Calculated properties

rev-vdW-DF2 gives ordered Se2I0.5Br0.5 (P1, triclinic) a computed energy band gap of 0.70 eV. r2SCAN+U predicts that V3OF5 (Pmn2_1, orthorhombic) has a highest magnetic moment on any atom of 1.99 Bohr magnetons, a saturation magnetic polarisation J_s of 0.87 T and an energy of the lowest non-ferromagnetic order relative to the ferromagnetic state of 2 meV per magnetic atom. r²SCAN predicts that ZnHfN2 (P6_3mc, hexagonal) has a ρ of 9.36 g/cc, an E_compound − E_competing phases of -65 meV atom⁻¹ and a cohesion energy of 5.52 eV atom⁻¹. r²SCAN predicts that MnSnF6 (Fm-3m, cubic) has a highest magnetic moment on any atom of 4.22 Bohr magnetons, a saturation magnetic polarisation J_s of 0.00 T and an energy of the lowest non-ferromagnetic order relative to the ferromagnetic state of -12.7 meV per magnetic atom. r²SCAN predicts that Ca3EuN2H2 (R-3m, rhombohedral) has a volume per atom of 16.4 Å3/atom. optB86b-vdW gives matlockite-type PbBrF a volume per atom of 22.2 Å3/atom. In experiments on it, the volume is 22.10 Å³/atom (diffraction). r2SCANh gives LaCuOSe (P4/nmm, tetragonal) a computed minimum vertical gap between the valence and conduction bands of 2.60 eV, a ρ of 6.80 g/cc and an E_compound − E_competing phases of -64 meV atom⁻¹. Experimentally, LaCuOSe (P4/nmm) has a band gap of 2.82 eV (tetragonal, direct). r²SCAN predicts that Ti4Co7Si3 (R-3, rhombohedral) has a computed energy band gap of 0.00 eV. HSE06 predicts that Li14Si3O13 (C2) has a computed energy band gap of 6.55 eV. r²SCAN predicts that Au2P3 (C2/m) has a central 80% width of the occupied Au d PDOS of 3.41 eV. r²SCAN predicts that Zr3Pd4Cd (Im-3m, cubic) has a shear elastic modulus of 16 GPa and a tensile modulus of 46 GPa. r²SCAN gives K2NiP2 (Cmcm, orthorhombic) a ρ of 2.71 g/cc, an E_compound − E_competing phases of -35 meV atom⁻¹ and a cohesion energy of 3.21 eV atom⁻¹.